Calculated properties

formula & symmetry & case & theory & remark & result & observed \\
\hline
VGa3 & Pm-3n & - & SevenNet-l3i5 (machine-learned potential) & not the ground state & volume 15.9 Å³/atom & - \\
monoclinic Sr2SeSO2 & Cc, monoclinic & +1% biaxial strain in the (001) plane & PBE+D4 & - & volume 22.0 Å³/atom & - \\
MgPb$_2$S$_2$Se & P$\bar{3}$m1 & +3% (0001) biaxial strain & PBE0 & - & calculated smallest direct gap 1.782 eV & - \\
ordered Hg$_{0.5}$Zn$_{0.5}$Te & P6$_3$mc & - & DFT-PBE & - & lattice constant a 4.533 Å; lattice constant c 14.88 Å; density 6.534 g/cm³; mean distance to the nearest neighbour 2.731 Å & - \\
LiZrSiAs & P4/nmm & - & SevenNet-l3i5 (machine-learned potential) & - & elastic constant C44 49.81 GPa & - \\
MnFe2Ni9 & P4/mmm & - & DFT-PBEsol & - & density of states within about 0.4 eV of the Fermi level 0.805 states/eV per atom; spin polarisation near the Fermi level -35.30 %; largest spin moment on one atom 3.123 μB & - \\
BiSb (bismuth antimonide) & R3m & - & DFT (r2SCAN) & - & volume 34.2 Å³/atom & - \\
Mo2SSe3 & - & sheet, -1.5% uniaxial strain along a shortest lattice vector & GFN1-xTB (tight binding) & - & energy relative to the unstrained cell 1.756 meV/atom; uniaxial stress, positive in tension -1.192 N/m & - \\
WHfCSi & R3m & - & MACE-MPA-0 (machine-learned potential) & - & volume 14.0 Å³/atom & - \\
VGaCGe & P3m1 & - & DFT-PBE & - & formation energy 0.32 eV/atom & - \\
Ti$_2$PbSrO$_6$ & Pmm2 & - & MACE-MPA-0 (machine-learned potential) & without LO-TO splitting & highest zone-center phonon 744 cm-1 & - \\
2H-gallium antimonide & - & under biaxial strain of +2% in the (10$\bar{1}$0) plane, other dimensions fixed & PET-OMat-S (machine-learned potential) & - & energy relative to the unstrained cell 7.476 meV/atom; mean in-plane stress, positive in tension 1.906 GPa & - \\
BiSc$_2$LaO$_6$ & R3 & - & MACE-MPA-0+D3(BJ) (machine-learned potential) & - & volume 13.7 Å³/atom & - \\
ReWO$_6$ & P4/mmm & - & revPBE & - & formation energy -1.85 eV/atom & - \\
HfZrS4 & P21/m & - & DFT-PBE & - & density 5.404 g/cm³; mean distance to the nearest neighbour 2.568 Å; lattice constant a 6.981 Å; lattice constant b 3.830 Å; lattice constant c 9.475 Å; β of the conventional cell 105.1 ° & - \\
CaZrO$_3$ (calcium zirconate) & P4mm & - & DFT-PBE & - & volume 14.4 Å³/atom & CaZrO3 (Pm-3m): volume = 12.99 Å³/atom (diffraction) \\
Al$_2$ZnSiO$_6$ & P$\bar{3}$m1 & pressurized to 3 GPa & PBE+D3(BJ) & - & hole mass (harmonic mean over directions) 1.368 m_e & - \\
In5NP2As2 & R3m & - & PET-MAD-S 1.6 (machine-learned potential) & without LO-TO splitting & highest zone-center phonon 521 cm-1 & - \\
NbTaPdSe$_6$ & Cm & -1.5% (001) biaxial strain & DFT (LDA) & - & density of states within about 0.2 eV of the Fermi level 0.186 states/eV per atom & - \\
SnZrSr$_2$O$_6$ & P4/mmm & - & DFT-PBE & - & electron effective mass 0.33 m_e & - \\
ordered ZnS$_{0.5}$Se$_{0.5}$ & P$\bar{4}$m2 & - & HSEsol & - & calculated band gap 2.49 eV & - \\
Ga$_2$InSb$_2$As & P3m1 & - & DFT-PBEsol & - & lattice constant a 4.316 Å; lattice constant c 10.63 Å; density 5.543 g/cm³; mean distance to the nearest neighbour 2.618 Å; shortest distance from In to its first shell of neighbours 2.629 Å; longest distance from In to its first shell of neighbours 2.741 Å & - \\
Cr$_8$Tm$_3$Mg$_3$ & Immm & - & DFT-PBE & - & formation energy 0.32 eV/atom & - \\
Sn$_6$Re$_6$Sc & P6/mmm & fixed ScMn$_6$Sn$_6$ cell & DFT-PBE & - & mean distance to the nearest neighbour 2.757 Å; mean distance from the Re site to its 10 nearest neighbours 2.739 Å & - \\